According to r²SCAN, LiAuSb in F4̄3m has a volume per atom of 22 Å³/atom.
At the r²SCAN level, Na₂Mg₂BiP in P4mm shows a volume per atom of 25 Å³/atom.
At the r²SCAN level, Li₃Tl(NO₃)₄ in R32 shows a volume per atom of 11 Å³/atom.
According to r²SCAN, TiNi₉Al₂ in P4/mmm has a volume per atom of 11 Å³/atom.
According to r²SCAN, Gd₃ZnAlS₇ in P6₃ has a volume per atom of 21 Å³/atom.
According to r²SCAN+U, CsFePO₄·6H₂O in Imm2 has a volume per atom of 10 Å³/atom.
According to r²SCAN, SrPt₅Si₂ in Immm has a volume per atom of 17 Å³/atom.
At the r²SCAN level, T1-phase NaNbO3 in Cmcm shows a volume per atom of 12 Å³/atom. When NaNbO3 (Pbcm) is measured, the volume is 11.92 Å³/atom (diffraction).
At the r²SCAN level, Ta₂Nb₃Ru₂ in C2/m shows a volume per atom of 17 Å³/atom.
According to r²SCAN+rVV10, Sr3SnAs4 in Pnma has a volume per atom of 29 Å³/atom.
According to r²SCAN, Rh5Ir7 in C2/m has a volume per atom of 14 Å³/atom.
According to r²SCAN, Mg₃PtIn in Pmmn has a volume per atom of 20 Å³/atom.
At the r²SCAN level, BaCaSi₄ in Pbam shows a volume per atom of 24 Å³/atom.
According to r²SCAN+rVV10, Cs₂Hg₃Br₈ in C2/m has a volume per atom of 39 Å³/atom.
According to r²SCAN+rVV10, TlCaHgBr5 in C2/c has a volume per atom of 34 Å³/atom.
According to r²SCAN, Na₃PdH₅ in P4/mbm has a volume per atom of 12 Å³/atom.
At the r²SCAN level, Ba₂Rh₃PtSn₄ in P4̄m2 shows a volume per atom of 24 Å³/atom.
At the r²SCAN+rVV10 level, C₁₀H₁₂CdO₈ in C2/c shows a volume per atom of 9 Å³/atom.
At the r²SCAN level, Hf₃NbSn₂C₂ in P3m1 shows a volume per atom of 17 Å³/atom.
According to r²SCAN+U, Na₂Ni₃Cl₈ in R3̄m has a volume per atom of 22 Å³/atom.
According to r²SCAN, Pt₂Ag₅ in C2/m has a volume per atom of 17 Å³/atom.
At the r²SCAN level, Cr2RuRh in Pmmn shows a volume per atom of 13 Å³/atom.
At the r²SCAN+rVV10 level, K₃Np₂PuTe₆ in C2/m shows a volume per atom of 37 Å³/atom.
According to r²SCAN+rVV10, C₂₄H₃₂Cl₁₂N₆O₂Pd₃ in P1̄ has a volume per atom of 11 Å³/atom.